DFT results

Formula; Symmetry; System; lab value; Theory; Remark; Result
Ga3AlN4; Fmm2; In substituting for Al, 1 in 4; Al0.25Ga0.75N (alloy): optical gap 4.2 eV (film, nanostructure, 10 K, approximate absorption edge, waveguide layer in GaN quantum dot heterostructure, photoluminescence excitation); HISS+SOC; -; "calculated widest gap near the Fermi level 4.157 eV; calculated gap between filled and empty levels 4.157 eV"
SnMgO2; Fmm2; -; -; r²SCAN+rVV10; -; "calculated widest gap near the Fermi level 3.054 eV; calculated gap between filled and empty levels 3.054 eV"
tetragonal germanium dioxide; -; beryllium atom occupying a germanium lattice site (BeGe), 1 in 16; undoped GeO2 (rutile, P42/mnm): band gap 4.68 eV (10 K, optical absorption); HSE06; doubtful: the run may have ended in a false, metastable or unconverged electronic or spin state; "calculated widest gap near the Fermi level 3.654 eV; calculated gap between filled and empty levels 0.049 eV"
β-gadolinium molybdate; P-42_1m; vanadium atom occupying a molybdenum lattice site (site 1 of 2), 1 in 6; -; HSE06; -; "calculated widest gap near the Fermi level 3.559 eV; calculated gap between filled and empty levels 0.914 eV; net spin moment of the cell 27 μB; largest spin moment on one atom 6.844 μB"
InGa6P7; P1; -; -; HSE06; -; "calculated widest gap near the Fermi level 2.292 eV; calculated gap between filled and empty levels 2.292 eV"
Ga2SiTe; I-42d; P substituting for Si, 1 in 8; -; HSE06; -; "calculated widest gap near the Fermi level 1.251 eV; calculated gap between filled and empty levels 0.000 eV"
ordered Mg0.75Hg0.25S; Pmn2_1; iodine atom occupying a sulfur lattice site (IS) (site 1 of 3), 1 in 16; -; vdW-DF-cx; -; "calculated widest gap near the Fermi level 1.685 eV; calculated gap between filled and empty levels 0.000 eV"
ordered CsSrAs0.5Sb0.5; P4mm; neutral strontium-on-cesium antisite (SrCs) (14-fold site), 24-atom cell; -; r2SCAN; doubtful; calculated widest gap near the Fermi level 1.176 eV
ordered Sn0.25Ge0.75Se0.125Te0.875; P1; arsenic atom occupying a tellurium lattice site (AsTe) (site 3 of 7), 1 in 14; -; PBEsol; -; "calculated widest gap near the Fermi level 0.212 eV; calculated gap between filled and empty levels 0.000 eV"
SiC; P3m1; Te substituting for Si (site 4 of 5), 1 in 20; undoped SiC (α, P63mc): band gap 2.9 eV (indirect, approximate); r2SCAN; -; "calculated widest gap near the Fermi level 1.641 eV; calculated gap between filled and empty levels 0.000 eV"
LaRb3Cl6; R-3; selenium atom occupying a chlorine lattice site (SeCl), 1 in 18; -; HSE06; -; "calculated widest gap near the Fermi level 2.723 eV; calculated gap between filled and empty levels 1.802 eV; net spin moment of the cell 1 μB"
MnTlSbI6; P312; -; -; SCAN0; -; "calculated widest gap near the Fermi level 3.507 eV; calculated gap between filled and empty levels 3.507 eV; largest spin moment on one atom 4.585 μB"